First-principles data

- AuAg2Br3 (Cmcm): vdW-DF-C09 volume per atom 23.7 Å3/atom
- BiTaK₂O₆ (No. 123): r2SCAN volume per atom 13.6 Å3/atom
- GaAl5PSb4As (Pm), -0.75% biaxial strain in the (100) plane: PET-OMat-S (machine-learned potential) volume per atom 27.0 Å3/atom
- InHg₂ (No. 139): PBE+D3(BJ) volume per atom 25.3 Å3/atom
- NbHf₂ZrN₄ (No. 65): MACE-MPA-0 (machine-learned potential) volume per atom 11.6 Å3/atom
- Sn₂KSbF₂ (No. 187), external pressure of 2 GPa: rev-vdW-DF2 volume per atom 23.7 Å3/atom
- SnPbGe2 (P-4m2): LAK volume per atom 32.6 Å3/atom
- chromium niobate (No. 65): LDA volume per atom 10.4 Å3/atom
- lithium metaaluminate (No. 166): rigid-ion Morse (force field) volume per atom 9.9 Å3/atom; vs experiment: LiAlO2 (P41212): volume 10.52 Å³/atom (diffraction)
- NaCuTe (P4/nmm): LDA volume per atom 21.1 Å3/atom; vs experiment: volume 22.73 Å³/atom (diffraction)
- SnZrPb₂O₆ (No. 99), (100) in-plane biaxial strain of -0.75%: PBEsol volume per atom 13.9 Å3/atom
- In4Al4N5P3 (Pm): PET-OMat-S (machine-learned potential) volume per atom 16.7 Å3/atom